Calculations on NaY2CuS4 (space group Cmcm) with PET-MAD-S 1.6 (machine-learned potential) yield a volume of 22 Å³/atom.
With vdW-DF-cx, we obtain for NaAgH2O2 (space group Pma2) ((010)-plane biaxial strain: +1.2%) a conduction-band effective mass of 0.65 mₑ.
Calculations on Sc2PCl (space group Fmmm) (under 6 GPa) with r²SCAN yield a volume of 19 Å³/atom.
With PBEsol, we obtain for CaMn2Sb2 (space group P-3m1) a volume of 24 Å³/atom.
Calculations on LaLuO3 (space group P-3m1) with PBE yield a conduction-band effective mass of 1.55 mₑ.
With rSCAN, we obtain for In6AlGaTe8 (space group Amm2) (remark: doubtful: it includes the strain energy of another functional's geometry) a heat of formation of -0.4 eV/atom.
With HSE06, we obtain for KF (space group Fm-3m) (+2% uniaxial strain along [001]) a computed minimum direct energy gap of 8.186 eV. When unstrained KF (NaCl structure, Fm-3m) is measured, the band gap is 11.0 eV (approximate value).
With GFN1-xTB (tight binding), we obtain for SnGe2 (space group P-6m2) (+2% biaxial strain in the (0001) plane) a strain energy Es of 7.508 meV atom⁻¹ and a ⟨σ∥⟩ (tension positive) of 2.263 GPa.
Calculations on Li4PCl (space group R-3m) (biaxially strained by -4.5% in the (0001) plane, cell otherwise fixed) with GW (G0W0 from PBE) yield a computed energy gap of 1.8 eV.
With PBE0@PBE, we obtain for Li2CdSnS4 (space group Pmn21) ((001)-plane biaxial strain: +2.4%) a computed minimum direct energy gap of 3.516 eV. Experiment gives unstrained Li2CdSnS4 (Pmn21) a band gap of 3.26 eV (powder, diffuse reflectance).
Calculations on a sheet of C (under an in-plane biaxial strain of +0.5%) with PBEsol yield a strain energy Es of 1.010 meV atom⁻¹ and an avg. in-plane σ2D (tension > 0) of 2.081 N/m.
With LDA+SOC, we obtain for SnZnS2 (space group Cm) a computed minimum direct energy gap of 1.216 eV.
Calculations on MnP (space group P63/mmc) (on the lattice of MnAs) with PBEsol yield a mean distance to the closest neighbouring atom of 2.459 Å and an average nearest-neighbor distance at the 6-coordinate P site of 2.459 Å.
Calculations on CaHfO2 (space group R3m) with PBE (remark: doubtful: it includes the strain energy of another functional's geometry) yield a heat of formation of -2.5 eV/atom.
Calculations on W2S3Se (space group P-3m1) with HSE06 yield a computed energy gap of 1.4 eV.
With PBEsol, we obtain for a sheet of BSb a computed minimum direct energy gap of 0.305 eV.
Calculations on IrRhAl6 (space group P-6m2) (on the lattice of IrRhCu6) with vdW-DF-cx yield an average DOS within approximately ±0.2 eV of the Fermi level of 0.244 states/eV per atom.
With r2SCAN+D3(BJ)-ATM, we obtain for ZrPtS4 (space group P2/m) ((100)-plane biaxial strain: -1.6%) a volume of 21 Å³/atom.
Calculations on InSbNAs (space group P3m1) with r²SCAN yield a heat of formation of 0.3 eV/atom.
Calculations on hexagonal close-packed Al ((0001)-plane biaxial strain: -2.4%) with SCAN (remark: doubtful) yield a strain energy Es of 7.859 meV atom⁻¹.
Calculations on Ba3ZrTi2O9 (space group Amm2) ((100)-plane biaxial strain: +2%) with PET-MAD-S 1.6+D3(BJ) (machine-learned potential) yield a volume of 14 Å³/atom.
With LDA, we obtain for RuCuGa4 (space group Pmmm) (biaxially strained by +1.5% in the (001) plane, cell otherwise fixed) a mean distance to the closest neighbouring atom of 2.533 Å, a distance from copper to the closest atom in its first coordination shell of 2.535 Å and a distance from Cu to its farthest first-shell neighbor of 2.566 Å.
Calculations on Al7P4As3 (space group R3m) (R3m order with 14% unlike pairs) with PET-OMAD-S (machine-learned potential) yield a volume of 21 Å³/atom.
Calculations on Mn3FeNi4 (space group Cmmm) with PBE yield an average DOS within approximately ±0.2 eV of the Fermi level of 0.804 states/eV per atom, a spin polarisation near the Fermi level of -59.81 % and a largest on-site spin moment of 3.490 Bohr magnetons.
With r²SCAN, we obtain for CoFe (space group P-6m2) ((0001)-plane biaxial strain: -1%) a net spin moment of 2.3 μB per atom. In the lab, unstrained CoFe (ordered CsCl type, Pm-3m) shows a saturation moment per atom of 2.5 μB (298 K, atomically ordered, approximate value).
Calculations on CdHg3Se2Te2 (space group Pm) with PBEsol yield an a-axis length of 7.739 Å, a unit cell dimension b of 4.477 Å, a c-axis length of 7.741 Å, a density ρ of 7.402 g/cm^3, a mean distance to the closest neighbouring atom of 2.696 Å and a cell angle beta (conventional cell) of 109.4 °.
With LDA, we obtain for GeSi4C5 (space group R3m) a computed energy gap of 1.2 eV.
With PBEsol, we obtain for HfSnO4 (space group Cmmm) (-2.4% [001] uniaxial strain) a distance from Sn to its farthest first-shell neighbor of 2.082 Å and a mean lateral strain ε_lat of 0.804 %.
Calculations on PdTe2 (space group P-3m1) (+1.2% biaxial strain in the (0001) plane) with PBEsol (remark: without LO-TO splitting) yield a top zone-centre optical mode of 180 1/cm.
With r2SCAN+rVV10, we obtain for Ga2Al2B3As7 (space group I-4m2) a volume of 19 Å³/atom.
Calculations on Cs2CrS2 (space group Ibam) with PET-OMat-S (machine-learned potential) yield a heat of formation of -0.9 eV/atom.
With PBEsol, we obtain for TiAl2 (space group Fm-3m) (on the lattice of PtAl2) a lowest zone-centre optic mode frequency (negative when imaginary) of 295.6 1/cm.